First-principles data

When silver aluminum telluride (AgAlTe₂) [I-42d] (at p = 4 GPa) is calculated with r2SCAN (remark: without LO-TO splitting), the ω_max(Γ) is 340 cm⁻¹.

When ZrGa2 [P6/mmm] (+4.5% shear strain between [0001] and [11-20]) is calculated with HSE06 (remark: without LO-TO splitting), the ω_max(Γ) is 301 cm⁻¹.

We ran PBEsol on SrCaMg4Zn2Sn2 [Amm2] (remark: without LO-TO splitting) and found that its ω_max(Γ) is 266 cm⁻¹.

We ran HSE06+D3(BJ) on magnesium metastannate (MgSnO₃) [P2₁/m] and found that its calculated direct band gap is 3.466 eV.

We ran PET-OMat-S (machine-learned potential) on KRb2ScCl6 [R-3] and found that its atomic volume is 32.6 A^3/atom.

When Ti₆Al₃C₂N [Cm] ((010) plane strained biaxially by +2.4%, remaining dimensions unchanged) is calculated with PBEsol, the lowest optical phonon frequency at Γ (imaginary shown as negative) is 151.6 cm⁻¹.

We ran r²SCAN-L on ZrVAg [P4/nmm] (at 2.5 GPa) and found that its atomic volume is 17.7 A^3/atom.

We ran EV93 on Cd3ZnSe3Te [Pm] and found that its hole effective mass (harmonic mean over directions) is 0.311 m₀.

We ran r2SCAN on PtAl₃ [P-3m1] and found that its electronic density of states near the Fermi level (within about 0.2 eV) is 0.329 states/eV per atom, its Fermi velocity averaged over the Fermi surface is 7.075 10⁵ m/s, its direction-averaged ωp is 6.788 eV, its intraband plasma energy for polarisation parallel to the basal plane is 7.121 eV, its bulk resistivity × MFP, directional mean is 10.47 10⁻¹⁶ Ω m² and its bulk resistivity × MFP, basal plane is 10.09 10⁻¹⁶ Ω m².

When Ti₆Al₂C [P-62m] is calculated with r²SCAN+SOC, the electronic density of states near the Fermi level (within about 0.2 eV) is 0.583 states/eV per atom.

We ran PET-MAD-S 1.6 (machine-learned potential) on SrAlPt₂Sn [I-4m2] and found that its G_Hill is 30.85 GPa, its Hill Young's modulus EH is 83.71 GPa, its elastic stiffness constant C11 is 126.3 GPa, its elastic stiffness constant C12 is 70.46 GPa, its elastic stiffness constant C13 is 86.88 GPa and its elastic stiffness constant C33 is 142.2 GPa.

When In5As4Sb [I-4] is calculated with HSE06, the calculated direct band gap is 0.310 eV.

When BaPt₃Ag₂ [P6/mmm] is calculated with r2SCAN, the lowest optical phonon frequency at Γ (imaginary shown as negative) is 32.96 cm⁻¹.

When CrCuTe₄ [P2/m] (under biaxial strain of -1.5% in the (100) plane) is calculated with PBEsol, the lowest optical phonon frequency at Γ (imaginary shown as negative) is 53.82 cm⁻¹.

We ran PBEsol on Cd₃SnS₄ [I-42m] and found that its formation energy per atom is -0.50 eV atom⁻¹.

When In₄Co₄BiSb₃ [P-43m] (-1% axial strain in the [110] direction) is calculated with PBEsol, the lowest optical phonon frequency at Γ (imaginary shown as negative) is 59.95 cm⁻¹.

When Ti₃Cu₂Al [P4/mmm] is calculated with PET-OMat-S (machine-learned potential), the B0 is 117 GPa.

When RbAu3Si [R3m] (+1% biaxial strain in the (11-20) plane) is calculated with optB88-vdW, the atomic volume is 24.0 A^3/atom.

When aluminum sulfide (Al₂S₃) [C2/m] (under biaxial strain of -2% in the (001) plane) is calculated with rVV10, the lowest optical phonon frequency at Γ (imaginary shown as negative) is 57.49 cm⁻¹.

When Co₂NiAl [P4/mmm] is calculated with HSE06, the electronic density of states near the Fermi level (within about 0.2 eV) is 0.267 states/eV per atom, the electron spin polarization in an energy window around EF is 2.36 % and the highest spin moment of any atom is 1.990 Bohr magnetons.

We ran PET-MAD-S 1.6 (machine-learned potential) on PdPtSb [F-43m] and found that its atomic volume is 19.8 A^3/atom.

When ordered AlAs₀.₅Sb₀.₅ [I-42d] is calculated with mTASK, the hole effective mass (harmonic mean over directions) is 0.335 m₀.

We ran HSE06 on AuIn3P2Se2 [P-4m2] (on the lattice of AgIn3P2Se2) and found that its calculated energy gap is 0.24 eV.

We ran HSE06 on ordered PdTe₁.₇₅Se₀.₂₅ [P3m1] and found that its formation energy per atom is -0.39 eV atom⁻¹.

We ran r2SCAN on Na₂PbGeTeSe₃ [Cm] and found that its static dielectric constant ε0 is 30.8.

When MgTe [R-3m] (-2% uniaxial strain along [11-20]) is calculated with CAM-B3LYP, the calculated direct band gap is 5.615 eV. Experiment gives unstrained MgTe (F-43m) a band gap of 3.6 eV.

We ran rVV10 on PSe₂S₃F [P1] and found that its density is 2.955 g/cc, its nearest-neighbor distance averaged over all atoms is 2.024 Å, its a is 4.412 Å, its cell parameter along the b axis is 4.743 Å, its c lattice constant is 8.549 Å and its average distance from the P site to its first coordination shell is 1.663 Å.

We ran LC-ωPBE+SOC on MgPb4Te3SSe [Cm] and found that its energy relative to the composition-weighted average of MgPb₄S₄Se and MgPb₄Te₄Se in their C2/m forms is 7.247 meV/atom.

When IrNiCu₄ [P4/mmm] is calculated with HSEsol+SOC, the electronic density of states near the Fermi level (within about 0.2 eV) is 0.422 states/eV per atom.

We ran TM on dimanganese nitride (Mn₂N) [P6₃/mmc] (at p = 4 GPa) and found that its atomic volume is 8.6 A^3/atom.

When ScNiF₆ [R-3] is calculated with PBEsol, the net magnetic moment μ is 0.12 μB per atom.

We ran r2SCAN on rhombohedral antimony [R-3m] ([1-100]–[0001] shear strain: +3.38%) and found that its nearest-neighbor distance averaged over all atoms is 2.911 Å, its minimum first-shell distance around Sb is 2.911 Å and its longest center-to-vertex distance in the Sb coordination polyhedron is 2.926 Å.